Computed values

monoclinic cobalt platinum selenide CoPtSe4 (C2/m); r²SCAN+rVV10; lattice constant a 11.86 Å; lattice constant b 3.626 Å; lattice constant c 6.304 Å; density 8.233 g/cm³; mean distance to the nearest neighbour 2.397 Å; β of the conventional cell 122.0 °
rutile RuO2; DFT-r2SCAN; lattice constant a 4.483 Å; lattice constant c 3.112 Å; vs observed: a = 4.492, c = 3.107 Å (rutile, Guinier X-ray diffraction)
orthorhombic intermetallic Mn2Co5Ni (Cmmm); DFT-PBEsol; lattice constant a 6.854 Å; lattice constant b 6.919 Å; lattice constant c 3.453 Å
monoclinic InAl3As2Sb2 (Cm), mercury dopant on an indium site (Hg(In)), 1 out of 4; DFT-r2SCAN; lattice constant a 15.62 Å; lattice constant b 4.262 Å; lattice constant c 7.339 Å; mean distance from the doped site to its 4 nearest neighbours 2.694 Å; change in volume per atom -0.287 %
rhombohedral intermetallic FeCo4Ni2 (R3m); DFT-PBEsol; lattice constant a 2.453 Å; lattice constant c 42.34 Å; density 9.237 g/cm³; mean distance to the nearest neighbour 2.447 Å; shortest distance between two atoms 2.431 Å
Ra2TeH2, (101) film, about 8 Å thick (on the ordered crystal's own axes); DFT-PBEsol; lattice constant a 4.447 Å; lattice constant b 14.84 Å; height between the outermost atoms 6.873 Å
tetragonal GeS2 (P4_2/nmc), silicon dopant on a germanium site (Si(Ge)), 1 out of 8; r²SCAN+D3(BJ); lattice constant a 3.460 Å; lattice constant c 11.03 Å; mean distance from the doped site to its 4 nearest neighbours 2.152 Å; change in volume per atom -0.710 %
tetragonal zirconium nickel silicide ZrNi2Si2 (I4/mmm), scandium dopant on a zirconium site (Sc(Zr)), 1 out of 5; DFT-r2SCAN; lattice constant a 3.759 Å; lattice constant c 9.617 Å; mean distance from the doped site to its 16 nearest neighbours 2.977 Å; change in volume per atom 0.189 %
RaCuB2O5 (C2), Al substituting for Cu, 20% Al; DFT-r2SCAN; lattice constant a 6.419 Å; lattice constant b 9.160 Å; lattice constant c 4.282 Å; mean distance from the doped site to its 4 nearest neighbours 1.751 Å; change in volume per atom -0.626 %
Nb2WReSe8 (Pmm2), Ta substituting for Re, 1 in 4; r²SCAN+D3(BJ); lattice constant a 3.388 Å; lattice constant b 12.86 Å; lattice constant c 5.841 Å; mean distance from the doped site to its 6 nearest neighbours 2.585 Å; change in volume per atom 0.475 %
alpha-Si3N4, magnesium dopant on a silicon site (Mg(Si)) (site 1 of 2), 1 out of 12; DFT-HSE06; lattice constant a 7.835 Å; lattice constant c 5.676 Å; mean distance from the doped site to its 4 nearest neighbours 1.968 Å; change in volume per atom 3.389 %
tetragonal intermetallic Mg4Sc5Au (P4/mmm), silver dopant on a magnesium site (Ag(Mg)) (8-fold site), 1 out of 16; DFT-r2SCAN; lattice constant a 3.535 Å; lattice constant c 17.66 Å; mean distance from the doped site to its 8 nearest neighbours 3.022 Å; change in volume per atom -0.842 %
monoclinic intermetallic Hf6Fe5Rh (C2/m), cobalt dopant on an iron site (Co(Fe)) (site 2 of 3), 1 out of 10; DFT-PBEsol; lattice constant a 7.667 Å; lattice constant b 13.24 Å; lattice constant c 4.419 Å; mean distance from the doped site to its 8 nearest neighbours 2.697 Å; change in volume per atom 0.248 %
orthorhombic cadmium mercury zinc telluride Cd2HgZnTe4 (Pmm2), iodine dopant on a tellurium site (I(Te)) (next to 2 Cd, 1 Hg and 1 Zn), 1 out of 16; DFT-r2SCAN; lattice constant a 4.555 Å; lattice constant b 9.236 Å; lattice constant c 6.492 Å; mean distance from the doped site to its 4 nearest neighbours 3.102 Å; change in volume per atom 1.939 %
WMoRuIr (Pmmm), In substituting for Ru, 1 in 8; DFT-r2SCAN; lattice constant a 3.879 Å; lattice constant b 3.915 Å; lattice constant c 3.929 Å; mean distance from the doped site to its 12 nearest neighbours 2.851 Å; change in volume per atom 1.282 %
D1a WNi4, molybdenum dopant on a tungsten site (Mo(W)), 25% Mo substitution; DFT-r2SCAN; lattice constant a 5.681 Å; lattice constant c 3.516 Å; mean distance from the doped site to its 12 nearest neighbours 2.526 Å; change in volume per atom -0.063 %
monoclinic intermetallic Pt11Al5 (P2/m), iridium dopant on a platinum site (Ir(Pt)) (site 1 of 7), 1 out of 22; DFT-r2SCAN; lattice constant a 5.464 Å; lattice constant b 3.903 Å; lattice constant c 10.96 Å; mean distance from the doped site to its 12 nearest neighbours 2.736 Å; change in volume per atom -0.250 %
Si4GeSn3 (P3m1), In substituting for Sn (site 1 of 3), 8.33% In; DFT-r2SCAN; lattice constant a 4.157 Å; lattice constant c 13.71 Å; mean distance from the doped site to its 4 nearest neighbours 2.562 Å; change in volume per atom -0.115 %
wurtz-kesterite Ag2ZnSiS4; DFT-r2SCAN; lattice constant a 6.427 Å; lattice constant b 6.553 Å; lattice constant c 10.16 Å
Au3Cu (Pmmn), Ag substituting for Au (site 2 of 2), 1 in 24; DFT-r2SCAN; lattice constant a 4.678 Å; lattice constant b 5.606 Å; lattice constant c 4.929 Å; mean distance from the doped site to its 12 nearest neighbours 2.842 Å; change in volume per atom -0.039 %
CsLi2H3O3 (P21/m), S substituting for O (site 2 of 3), 1 in 12; DFT-r2SCAN; lattice constant a 6.329 Å; lattice constant b 5.443 Å; lattice constant c 6.559 Å; mean distance from the doped site to its nearest neighbour 2.070 Å; change in volume per atom 5.471 %
L12 VPd3, platinum dopant on a palladium site (Pt(Pd)), 1 out of 24; DFT-r2SCAN; lattice constant a 3.877 Å; mean distance from the doped site to its 12 nearest neighbours 2.741 Å; change in volume per atom 0.039 %
monoclinic SiGe2N4 (P2_1/m); DFT-r2SCAN; lattice constant a 7.877 Å; lattice constant b 3.020 Å; lattice constant c 7.900 Å; density 4.660 g/cm³; mean distance to the nearest neighbour 1.774 Å; β of the conventional cell 119.6 °
Sn2Si9C (P3m1); DFT-r2SCAN; lattice constant a 3.841 Å; lattice constant c 19.23 Å
tetragonal palladium nickel aluminum phosphide PdNi4AlP (P4/mmm); DFT-r2SCAN; lattice constant a 3.618 Å; lattice constant c 6.357 Å
trigonal intermetallic Ru2Co (P-3m1), palladium dopant on a ruthenium site (Pd(Ru)), 1 out of 18; DFT-r2SCAN; lattice constant a 2.655 Å; lattice constant c 6.366 Å; mean distance from the doped site to its 12 nearest neighbours 2.680 Å; change in volume per atom 0.310 %
kaliochalcite (KH3Cu2S2O10); DFT-r2SCAN; lattice constant a 8.958 Å; lattice constant b 6.248 Å; lattice constant c 7.708 Å; vs observed: a = 8.955, b = 6.265, c = 7.628 Å (diffraction, on the paper's own axes)
tetragonal intermetallic La2AuGa7 (P-4m2); DFT-r2SCAN; lattice constant a 4.412 Å; lattice constant c 10.45 Å
double perovskite Ca2CoTeO6; DFT-HSE06; lattice constant a 5.448 Å; lattice constant b 5.606 Å; lattice constant c 9.417 Å; vs observed: a = 5.457 Å (295 K, X-ray and neutron powder diffraction, on the paper's own axes)
B2 VRu, antimony dopant on a vanadium site (Sb(V)), 1 out of 16; DFT-r2SCAN; lattice constant a 3.011 Å; mean distance from the doped site to its 8 nearest neighbours 2.659 Å; change in volume per atom 2.556 %
Ca2ZnN2 (I4/mmm); DFT-PBEsol; lattice constant a 3.550 Å; lattice constant c 12.46 Å; density 3.670 g/cm³; mean distance to the nearest neighbour 2.044 Å; mean distance from Zn to its 2 nearest neighbours 1.824 Å; vs observed: a = 3.583, c = 12.658 Å
trigonal Ga7AlP4As4 (P3m1), germanium dopant on an arsenic site (Ge(As)) (site 4 of 4), 1 out of 12; DFT-r2SCAN; lattice constant a 3.913 Å; lattice constant c 25.94 Å; mean distance from the doped site to its 4 nearest neighbours 2.419 Å; change in volume per atom 0.046 %